CsCl-type iron monosilicide; optB88-vdW; volume: 10.7 Å³ per atom
Be2SeTe in I-42d, +1.5% biaxial strain in the (100) plane; r2SCAN meta-GGA; volume: 20.2 Å³ per atom
FeNi₃ in I4/mmm, No. 139; MACE-MPA-0 (machine-learned potential); volume: 11.2 Å³ per atom [lab value: FeNi3 (Pm-3m): volume 11.14 Å³/atom (diffraction)]
Y₃GaO₆ in Cmc2₁, No. 36; DFT (PBEsol); volume: 13.0 Å³ per atom